Simulation summary

When ZnC2N3 (P-1) is calculated with optB86b-vdW, the cell volume per atom is 14.1 Å³ per atom. When Cl1 In1 Te1 (P2<sub>1</sub>/m, monoclinic) is calculated with r2SCAN+rVV10, the formation energy is -0.85 eV per atom. When TlPb2S2Br (C2/m) is calculated with r2SCAN+rVV10, the static dielectric constant ε<sub>0</sub> is 36.5. When L12 Fe3Pt (Pm-3m) is calculated with r2SCAN, the magnetic moment is 2.34 μB per atom. Experiment gives Fe3Pt (Pm-3m) a saturation moment per atom of 2.15 μB. We ran HSE06 on O25 P1 Ta9 (I-4, tetragonal) and found that its magnetic moment is 0.00 μB per atom. When Sb4 Se3 Te3 (Cm, monoclinic) is calculated with rev-vdW-DF2, the calculated band gap is 0.17 eV. When Sb2Se1.5Te1.5 (alloy) is measured, the optical gap is 0.09 eV (optical properties). We ran PBEsol on Mg2 Rh1 Ru1 (Fm-3m, cubic) and found that its cell volume per atom is 14.8 Å³ per atom. We ran r2SCAN+rVV10 on Bi1 Ca2 Li1 Se4 (Pm, monoclinic) and found that its formation energy is -1.53 eV per atom. When Co3 Nb3 Ni17 P6 (R3m, rhombohedral) is calculated with r2SCAN, the cell volume per atom is 11.4 Å³ per atom. We ran PBEsol on Mg1 Pt1 (P4/mmm, tetragonal) and found that its formation energy is -0.82 eV per atom. Measurements on Mg1 Pt1 (P213) find a formation enthalpy of -157 kJ/mol, or -0.816 eV per atom (give or take 0.022, at 298 K, by solution calorimetry). We ran PBEsol on Al1 Ge1 Sc1 (Cmcm, orthorhombic) and found that its density is 4.56 g/cm^3 and its density of states at the Fermi level is 0.33 per eV per atom. We ran r2SCAN+rVV10 on Cl1 H1 Sc1 (R-3m, rhombohedral) and found that its cell volume per atom is 15.3 Å³ per atom.